When rhombohedral AlCu (R-3m) is calculated with DFT-PBE, the cell volume per atom is 13.8 Å^3/atom. Measurements on AlCu (C2/m) find a volume of 14.03 Å³/atom (diffraction).
We ran DFT-PBEsol on SmGd (P63/mmc) and found that its formation energy from the elements is 0.01 eV/atom.
When trigonal Cd3ZnS4 (P3m1) is calculated with DFT-PBE, the calculated direct band gap is 1.369 eV.
When In4PAsSb2 (R3m) (+2% biaxial strain in the (0001) plane) is calculated with DFT-PBEsol, the E_strained − E_unstrained is 7.279 meV/atom and the average in-plane stress (tensile positive) is 1.857 GPa.